{"compound": "Al2 Au5 Bi2 Co1", "space_group": "P3m1, no. 156", "method": "WC", "density of states within about 0.2 eV of the Fermi level [states/eV per atom]": 0.451}
{"compound": "Au4 Cu1 Ga2 Mn1", "space_group": "P4/mmm, no. 123", "method": "SCAN", "remark": "not the ground state", "net moment [μB/atom]": 0.51}
{"compound": "Pt1 Ru2 Sc3", "space_group": "P4/mmm, no. 123", "method": "MACE-MPA-0 (machine-learned potential)", "bulk modulus [GPa]": 148}
{"compound": "Cd1 Cl6 Ge1", "space_group": "R-3, no. 148", "method": "DFT-PBEsol", "lowest optical phonon at the zone centre (negative if imaginary) [cm⁻¹]": 64.16}
{"compound": "Ir1 Pd3 Y2", "space_group": "R-3m, no. 166", "method": "PET-OMat-S (machine-learned potential)", "elastic constant C44 [GPa]": 43.89, "Poisson's ratio (Hill average)": 0.337, "longitudinal speed of sound in a polycrystal [km/s]": 4.384, "transverse speed of sound in a polycrystal [km/s]": 2.172, "elastic Debye temperature [K]": 273.5}
{"compound": "Ag4 Sc4 Se1 Te7", "space_group": "R3m, no. 160", "method": "GW (G0W0@r2SCAN)", "calculated smallest direct gap [eV]": 1.339}
{"compound": "C6H6AlIO2", "space_group": "P-1, no. 2", "system": "pressurized to 1 GPa", "method": "HSE06+D3", "remark": "doubtful", "hole mass (harmonic mean over directions) [m_e]": 2.797}
{"compound": "Ge3 Ta3 W1", "space_group": "R3m, no. 160", "method": "DFT (r2SCAN)", "energy of formation [eV/atom]": 0.24}
{"compound": "SnS (tin monosulfide)", "system": "nanosheet, fixed SnSe cell", "method": "HSE06@PBE", "electron affinity [eV]": 3.23}
{"compound": "As1 Ta1 Te1", "space_group": "P4/nmm, no. 129", "system": "fixed TaAsSe cell", "method": "DFT-PBEsol", "density of states within about 0.2 eV of the Fermi level [states/eV per atom]": 0.736}
{"compound": "MgCu2SiTe4", "space_group": "Amm2", "method": "optPBE-vdW", "remark": "doubtful: it includes the strain energy of another functional's geometry", "energy of formation [eV/atom]": -0.19}
{"compound": "Ta3Au", "space_group": "Cmmm", "system": "at 8 GPa", "measured": "Ta3Au (Pm-3n) at ambient pressure: volume = 17.78 Å³/atom (diffraction)", "method": "DFT-PBEsol", "volume [Å³/atom]": 16.7}
{"compound": "Ni2 Pd3 Pt1 Si3", "space_group": "Amm2, no. 38", "method": "DFT-PBEsol", "density of states within about 0.2 eV of the Fermi level [states/eV per atom]": 0.238}
{"compound": "Sn7Si", "space_group": "P-4m2", "method": "DFT-PBEsol", "calculated band gap [eV]": 0.00}
{"compound": "Cd2 Hg2 S3 Se1", "space_group": "P4/mmm, no. 123", "method": "DFT (r2SCAN)", "density [g/cm³]": 7.753, "mean distance to the nearest neighbour [Å]": 2.768, "lattice constant a [Å]": 5.535, "lattice constant c [Å]": 5.601, "mean distance from the Hg site to its 6 nearest neighbours [Å]": 2.779}
{"compound": "Mg1 Pb5 Se6", "space_group": "C2/m, no. 12", "method": "DFT-PBEsol", "remark": "doubtful", "mean electron mass [m_e]": 0.17}
{"compound": "Ir (iridium)", "system": "+3% biaxial strain parallel to (110)", "measured": "unstrained Ir (Fm-3m): volume = 14.15 Å³/atom (diffraction)", "method": "DFT-PBEsol", "volume [Å³/atom]": 14.7}
{"compound": "n-decane (C10H22)", "method": "rVV10", "calculated smallest direct gap [eV]": 6.550}
{"compound": "Ga2 O2 Sn5 Zr1", "space_group": "Amm2, no. 38", "method": "DFT-PBEsol", "remark": "doubtful", "density of states within about 0.2 eV of the Fermi level [states/eV per atom]": 0.321}
{"compound": "As2 Ca1 Tl2", "space_group": "P63/mmc, no. 194", "method": "optB88-vdW", "volume [Å³/atom]": 29.8}
{"compound": "Mg2 O8 Si1 Sn2", "space_group": "C2/m, no. 12", "method": "DFT (r2SCAN)", "energy of formation [eV/atom]": -2.31}
{"compound": "InSe (indium monoselenide)", "space_group": "I4/mmm, no. 139", "method": "DFT-PBEsol", "volume [Å³/atom]": 24.3}
{"compound": "MnB4 (manganese tetraboride)", "space_group": "Immm, no. 71", "system": "+0.5% biaxial strain parallel to (001)", "method": "OFR2", "density of states within about 0.2 eV of the Fermi level [states/eV per atom]": 0.120, "spin polarisation near the Fermi level [%]": -20.79, "largest spin moment on one atom [μB]": 0.624}
{"compound": "Au1 Ca1 Cu1 La1", "space_group": "F-43m, no. 216", "method": "hybrid DFT (HSE06)", "calculated band gap [eV]": 0.00}
{"compound": "O5 Ti4", "space_group": "I4/m, no. 87", "system": "-2% biaxial strain parallel to (001)", "method": "HSE12s", "volume [Å³/atom]": 9.5}
{"compound": "Br3 Tl1 Yb1", "space_group": "Pm-3m, no. 221", "method": "r2SCAN+SOC", "volume [Å³/atom]": 34.6}
{"compound": "Ni1 O1 S2 Sr1", "space_group": "Cmcm, no. 63", "method": "DFT-PBEsol", "density of states within about 0.2 eV of the Fermi level [states/eV per atom]": 0.573}
{"compound": "Al1 V2", "space_group": "Fmmm, no. 69", "method": "hybrid DFT (HSE06)", "bulk modulus [GPa]": 173}
{"compound": "C2 Hf1 Zr1", "space_group": "P-6m2, no. 187", "method": "DFT (r2SCAN)", "energy of formation [eV/atom]": -1.01}
{"compound": "CrBi4Te7", "space_group": "C2/m", "system": "+1.6% biaxial strain in the (010) plane, other dimensions held", "method": "hybrid DFT (HSE06)", "largest spin moment on one atom [μB]": 3.792}
{"compound": "Mo1 Te8 Ti1 W2", "space_group": "P3m1, no. 156", "system": "[1-100] axis strained uniaxially by +1.6%", "method": "r2SCAN+rVV10", "lattice constant a [Å]": 3.631, "lattice constant c [Å]": 28.19, "density [g/cm³]": 7.984, "mean distance to the nearest neighbour [Å]": 2.740, "shortest distance from Mo to its first shell of neighbours [Å]": 2.732, "longest distance from Mo to its first shell of neighbours [Å]": 2.747}
{"compound": "In4 Pb1 Sn3 Te4", "space_group": "Pm, no. 6", "system": "fixed In4PbGe3Te4 cell", "method": "r2SCAN+D3(BJ)", "mean distance to the nearest neighbour [Å]": 2.762, "mean distance from the Sn site to its 4 nearest neighbours [Å]": 2.728}